With r²SCAN, we obtain for NiAg2CuAl4 (P3m1) a D_calc of 6.185 g/cc, an average nearest-neighbor distance ⟨d_NN⟩ of 2.503 Å, a cell parameter a of 4.198 Å, a c of 7.844 Å and a mean bond length between the Ni site and its 11 nearest neighbours of 2.632 Å.
Calculations on NbCu2CoAl2 (Pmma) (on the lattice of NbRu2CoAl2) with r²SCAN yield an average nearest-neighbor distance ⟨d_NN⟩ of 2.518 Å and a mean bond length between the Cu site and its 14 nearest neighbours of 2.824 Å.
With rev-vdW-DF2, we obtain for S4Se6Ti5 (C2/m) (C2/m configuration, 53% heteroatomic pairs) a cell volume per atom of 20.4 Å3/atom.
With GGA-PBEsol, we obtain for CoNi2Cd (P4/mmm) a D_calc of 9.605 g/cc, an average nearest-neighbor distance ⟨d_NN⟩ of 2.478 Å, a cell parameter a of 2.685 Å, a c of 6.923 Å and a mean bond length between the Cd site and its 12 nearest neighbours of 2.723 Å.
Calculations on CN4Si2 (Aea2) ((010) plane strained biaxially by -4.5%, remaining dimensions unchanged) with HSE yield a theoretical smallest direct gap of 5.851 eV, a hole conductivity effective mass (directional harmonic mean) of 1.783 m₀, a total energy per atom referenced to zero strain of 34.33 meV per atom and an average in-plane normal stress (+ tensile, − compressive) of -9.334 GPa.
Calculations on La2YBiTe2 (Imm2) (+2.4% uniaxial strain along [001]) with GGA-PBEsol yield an electronic density of states near the Fermi level (within about 0.2 eV) of 0.562 states/eV per atom, a total energy per atom referenced to zero strain of 2.851 meV per atom and a uniaxial stress σ (positive in tension) of 1.163 GPa.
With MS-B86bl, we obtain for V3W5 (Im-3m) (+1.2% uniaxial strain parallel to [111]) an electronic density of states near the Fermi level (within about 0.2 eV) of 0.553 states/eV per atom.
With r²SCAN+D3(BJ), we obtain for C2H10BN (P21/c) (at a pressure of 1.5 GPa) a theoretical E_gap of 7.02 eV.
With r²SCAN-L, we obtain for Ru3V5 (P4/mmm) a heat of formation of -0.30 eV/atom.
Calculations on CuF4Ge (C2/c) (at a pressure of 3 GPa) with PBEsol+DMFT yield a maximum PM-phase persistent d-shell moment of 0.971 μB and a largest instantaneous d-shell magnetic moment of 0.989 μB.
With r²SCAN+rVV10, we obtain for AgPbOBr (P4/nmm) (at 2 GPa) a cell volume per atom of 24.2 Å3/atom.
Calculations on KRbNaHoF6 (P42/mmc) with SevenNet-l3i5 (machine-learned potential) yield an incompressibility of 33 GPa.
With rVV10, we obtain for CS2 (Cmce) (at a pressure of 2 GPa) an enthalpy with the P42/mnm phase taken as zero of -25.04 meV per atom.
With GGA-PBEsol, we obtain for modified-fluorite O2Ru a polycrystalline Poisson's ratio ν (Hill average) of 0.280, a polycrystalline P-wave velocity of 8.196 km s⁻¹, a transverse sound velocity v_t of the polycrystalline aggregate of 4.531 km s⁻¹ and a Debye temperature from elastic constants of 714.1 K. Experimentally, O2Ru (P42/mnm) has a Debye temperature of 587 K (single crystal, calorimetric, T^3 term of specific heat).
Calculations on GeSi7 (P-4m2) with r²SCAN yield a cell volume per atom of 20.4 Å3/atom.
Calculations on Al3Zn3Zr2 (Pmmm) ((100) plane strained biaxially by +1.5%, remaining dimensions unchanged) with r²SCAN yield an electronic density of states near the Fermi level (within about 0.2 eV) of 0.287 states/eV per atom, a total energy per atom referenced to zero strain of 5.881 meV per atom and an average in-plane normal stress (+ tensile, − compressive) of 3.769 GPa.
With RPA@PBEsol, we obtain for TiN (P-6m2) (remark: doubtful: it includes the strain energy of another functional's geometry) a heat of formation of -1.39 eV/atom. As measured, TiN (rock-salt (B1), Fm-3m) has a formation enthalpy of -338 kJ/mol, or -1.75 eV/atom (293 K).
With MACE-MPA-0 (machine-learned potential), we obtain for CoCrMn14 (P4/mmm) a shear modulus (VRH average) of 51.10 GPa, a Young's modulus E in the Hill approximation of 133.6 GPa, an elastic stiffness c11 of 233.6 GPa, an elastic stiffness c12 of 16.93 GPa, an elastic stiffness c13 of 93.76 GPa and an elastic stiffness c33 of 162.6 GPa.
Calculations on Cs2BaPb2Te4 (C2/m) (+1.2% shear strain between [001] and [010]) with revTPSS yield a theoretical smallest direct gap of 1.012 eV.
Calculations on Co6MoPt (P4/mmm) with PET-OMat-S (machine-learned potential) yield an incompressibility of 164 GPa.
With GGA-PBEsol, we obtain for As3GaIn2 (C2/m) (at a pressure of 2 GPa) an electronic density of states near the Fermi level (within about 0.4 eV) of 0.320 states/eV per atom.
With PET-OMat-S (machine-learned potential), we obtain for NbMoTi4Si2C8 (Pm) a cell volume per atom of 12.6 Å3/atom.
With HSE, we obtain for CaO6Pb2Zr (F-43m) a heat of formation of -2.03 eV/atom.
Calculations on Co2Pd3 (C2/m) with MACE-MPA-0 (machine-learned potential) yield a shear modulus (VRH average) of 64.81 GPa, a Young's modulus E in the Hill approximation of 173.0 GPa, a polycrystalline Poisson's ratio ν (Hill average) of 0.335, a polycrystalline P-wave velocity of 4.993 km s⁻¹, a transverse sound velocity v_t of the polycrystalline aggregate of 2.489 km s⁻¹ and a Debye temperature from elastic constants of 346.0 K.
With PBE0, we obtain for GaNaTe2 (P-4m2) ((001)-plane biaxial strain: +1%) a theoretical E_gap of 1.77 eV.
With TPSS, we obtain for Au2KP (I-42d) (remark: doubtful) a cell volume per atom of 31.5 Å3/atom.
Calculations on Nb5Ta2 (I4/mmm) ((001)-plane biaxial strain: +1%) with r²SCAN yield a cell volume per atom of 18.2 Å3/atom.
With mBEEF, we obtain for MoTe8VW2 (P3m1) a total magnetic moment per atom of 0.08 μ_B/atom.
Calculations on AsBa2BiPb (Cmc21) with r²SCAN (remark: doubtful: the gap is so narrow that the bands may be inverted) yield a hole conductivity effective mass (directional harmonic mean) of 0.384 m₀.
Calculations on AuFe4Mo (F-43m) ((001) plane strained biaxially by +2%, remaining dimensions unchanged) with r²SCAN (remark: doubtful) yield an electronic density of states near the Fermi level (within about 0.2 eV) of 0.749 states/eV per atom, a spin polarization P close to the Fermi level of -30.77 %, a largest local spin magnetic moment μ_spin of 2.652 μB, a total energy per atom referenced to zero strain of 10.97 meV per atom and an average in-plane normal stress (+ tensile, − compressive) of 6.650 GPa.
With GFN1-xTB (tight binding), we obtain for HfO8Ti3 (Immm) (remark: doubtful) a m_e* of 1.97 m₀.
Calculations on CoMoNi2Si4W (C2) (C2 configuration, 100% heteroatomic pairs) with r²SCAN yield a heat of formation of -0.07 eV/atom.